Calculated properties

Experiment gives Na (P63/mmc) a volume of 37.81 Å³/atom (5 K, diffraction). We ran MACE-MPA-0 (machine-learned potential) on hexagonal close-packed Na and found that its cell volume per atom is 36.5 A^3/atom.
When Pb2AlNbO6 in P4/mmm (+2% isotropic strain within the (001) plane) is calculated with GW (G₀W₀@PBE), the theoretical minimum direct band gap is 2.074 eV.
When tetragonal BaNi2As2 (-1.5% strain applied along the [001] axis) is calculated with MACE-MPA-0 (machine-learned potential), the ΔE vs. the undeformed cell is 0.601 meV per atom and the axial stress under uniaxial loading (tensile positive) is -0.649 GPa.
When Ga5InN6 in P3m1 (-1% isotropic strain within the (0001) plane) is calculated with GFN1-xTB (tight binding), the cell volume per atom is 13.4 A^3/atom.
When CsFeTiF6 in Imma is calculated with r2SCAN, the theoretical band gap on the k-point mesh, which may exceed the true gap (0 if below 0.1 eV) is 0.42 eV.
We ran PBEsol on SnGe5Si2 in P3m1 (-1.5% strain applied along the [0001] axis) and found that its density of states within about 0.2 eV of the Fermi energy is 0.094 states/eV per atom.
When Fe3Co4PtNi4 in Pmm2 is calculated with EAM (force field), the lowest ω_opt(Γ) (< 0 if imaginary) is 85.26 1/cm.
We ran PET-MAD-S 1.6 (machine-learned potential) on RuNiAl2 in P4/mmm (+2% (110) biaxial strain, out-of-plane dimension fixed) and found that its ΔE vs. the undeformed cell is 12.96 meV per atom and its avg. in-plane stress (+ = tension) is 7.872 GPa.
When A15 V3Al is calculated with PBE (remark: doubtful: it includes the strain energy of another functional's geometry), the formation energy per atom is -0.13 eV/atom.
We ran PBE on ScGa2N3 in P3m1 and found that its formation energy per atom is -0.77 eV/atom.
When CdGeSb2Te5 in P3m1 (+2% biaxial strain in the (0001) plane) is calculated with rev-vdW-DF2, the strain component in the direction normal to (0001) is -2.268 %.
In experiments on InGaO3 (β-Ga2O3 type, C2/m), the band gap is 3.3 eV (approximate). We ran HSE06@PBE on InGaO3 in Cm and found that its theoretical energy gap is 2.52 eV.